hybrid DFT (HSE06) gives an antimony-for-lithium substitution in Li1 Nb1 O2 (space group P6$_{3}$/mmc, #194) (sublattice concentration 1/8) a substitution energy of 8.46 eV. optB88-vdW gives the neutral selenium self-interstitial in Cd3 Hg2 Se5 (space group Cm, #8) (calculated in a cell of 30 atoms) a calculated gap between filled and empty levels of 0.000 eV. DFT-PBEsol predicts that Fe2Co2Ni (space group I4mm) has a volume of 10.7 Å³ per atom. DFT-PBEsol gives Au1 Ba1 In2 Si1 (space group I4mm, #107) (remark: without LO-TO splitting) a highest zone-center phonon of 303 cm⁻¹. DFT-PBEsol predicts that Bi1 Ir1 P1 (001) (space group P2$_{1}$/c, #14) (d$_{slab}$ = 5.9 Å) has a work function of 4.50 eV. r2SCAN+SOC predicts that Ag3 Ga1 Sr1 (space group I4mm, #107) has a density of states within about 0.4 eV of the Fermi level of 0.421 states/eV per atom. MACE-MPA-0+D3(BJ) (machine-learned potential) gives the (100) surface of NaLiZnO2 (space group C2/m) (10.5 Å film) a surface energy of 0.88 J/m². DFT-PBEsol predicts that a neutral gallium antisite on the silver site in Ag1 Au5 Ga1 (space group P4/mmm, #123) (calculated in a cell of 28 atoms) has a density of states within about 0.4 eV of the Fermi level of 0.317 states/eV per atom. hybrid DFT (HSE06) gives the (100) surface of Tl2HgGeTe4 (space group I-42m) (12.5 Å film) a surface energy of 0.12 J/m². hybrid DFT (HSE06) gives Cr substituting for Nb in TaNbC2 (space group P-6m2) (1 in 8) (remark: doubtful) a net spin moment of the cell of 3.632 μB. optB88-vdW predicts that the neutral bismuth vacancy in Bi1 Mg4 Pd1 (space group C2/c, #15) (calculated in a cell of 24 atoms) has a density of states within about 0.4 eV of the Fermi level of 0.340 states/eV per atom. r2SCAN+D4 gives a 2D sheet of Ga1 In1 Se2 (space group C2/m, #12) (1-layer) an ionization energy of 6.03 eV. TM predicts that a platinum-for-gallium substitution (3-fold site) in Fe1 Ga3 (space group P4$_{2}$/mnm, #136) (x_Pt = 8.33%) (remark: doubtful: the moment doesn't fit the electron count, so bands are partly filled on this k-mesh) has a net spin moment of the cell of 3.587 μB and a largest spin moment on one atom of 1.112 μB. DSH predicts that α-V2O5 (space group Pmmn) has a calculated widest gap near the Fermi level of 4.621 eV and a calculated gap between filled and empty levels of 4.621 eV. Experiment gives V2O5 (Pmmn) an optical gap of 2.08 eV (orthorhombic Pmmn, powder, 300 K, UV-vis diffuse reflectance). DFT-PBEsol gives an iron-for-manganese substitution in Mn1 Mo1 V2 (space group Fm-3m, #225) (sublattice concentration 1/8) a density of states within about 0.4 eV of the Fermi level of 0.620 states/eV per atom. DFT (r2SCAN) gives Al1 As4 In5 P2 (space group Cm, #8) a lattice constant a of 18.37 Å, a lattice constant b of 4.220 Å and a lattice constant c of 8.443 Å.